| formula | symmetry | theory | remark | result | experiment |
|---|---|---|---|---|---|
| HfSnSSe3 | Cm | LDA | - | V/N 23.6 Å^3/atom | - |
| BaCoNiP2 | I-4m2 | r2SCAN | - | average DOS within approximately ±0.2 eV of the Fermi level 0.576 states/eV per atom; DOS spin polarization near EF 13.40 %; maximum local spin moment 1.126 μB | - |
| ordered Mg0.4Cd0.4Zn0.2Te | R3m, #160 | HLE17 | - | direction-averaged hole mass mh (harmonic mean) 0.388 m₀ | - |
| Pd7Zn | I4/mmm | r2SCAN | without LO-TO splitting | highest Γ-point phonon frequency 224 cm-1 | - |
| MgAg2GeS4 | I-4 | PBEsol | - | electron effective mass m* 0.17 m₀ | - |
| Sr2Sn4Sb3As | Cm | r2SCAN | - | V/N 31.6 Å^3/atom | - |
| ScHfIr2 | I4/mmm, #139 | PBEsol | - | V/N 16.6 Å^3/atom | - |
| GeS2 | Cmc21 | r2SCAN+rVV10 | - | V/N 19.8 Å^3/atom | GeS2 (I-42d): volume 22.88 Å³/atom (diffraction) |
| ordered CdSe0.8Te0.2 | R3m, #160 | B1WC | - | calculated minimum vertical band gap 0.802 eV | CdSe0.8Te0.2 (alloy, P63mc): band gap 1.56 eV (film, optical absorption) |
| TiWRu4Al2 | P4/mmm, #123 | PET-OMAD-S (machine-learned potential) | - | V/N 13.8 Å^3/atom | - |
| silver hexathiohypodiphosphate (Ag2PS3) | Imm2, #44 | HSE06 | - | lowest zone-center optical phonon frequency (negative if imaginary) 44.12 cm-1 | - |
| delta-AuSn | P63/mmc, #194 | WC | - | lowest zone-center optical phonon frequency (negative if imaginary) 53.07 cm-1 | - |